LuVNO (P4/mmm)
functional: PBE0
calculated VBM–CBM gap: 2.50 eV

indium gallium nitride (In4GaN5) (I-4), +2.4% (001) biaxial strain, out-of-plane dimension fixed
functional: HSE06
calculated direct band gap: 0.633 eV
E_strained − E_unstrained: 16.45 meV per atom
mean in-plane stress (negative in compression): 7.341 GPa
experiment: Ga0.2In0.8N (alloy, P63mc): band gap 0.98 eV (film, 10 K, photoluminescence)

niobium oxide (Nb17O47) (P2/m)
functional: MACE-MPA-0 (machine-learned potential)
average volume per atom: 15.2 Å³ per atom

PbCoS2 (P4/nmm), on the lattice of BaCoS2
functional: PBEsol+DMFT
largest local d moment surviving at long times in the paramagnet: 1.279 μ_B
instantaneous d-shell moment (maximum over sites): 1.732 μ_B
m*/m_band: 3.946

Pb4H8N2S2 (C2/c)
functional: LDA
me*: 0.62 m_0

LaAsO4 (I4_1/amd)
functional: GGA-PBEsol
remark: doubtful
hole eff. mass (directional harmonic avg.): 1.716 m_0

Mg4SnTe4Se (Cm)
functional: r²SCAN
calculated VBM–CBM gap: 1.65 eV

potassium lithium silver fluoride (KLiAgF6) (P-31c)
functional: PET-MAD-S 1.6 (machine-learned potential)
frequency of the lowest Γ-point optical mode (negative values denote imaginary frequencies): -168.8 cm-1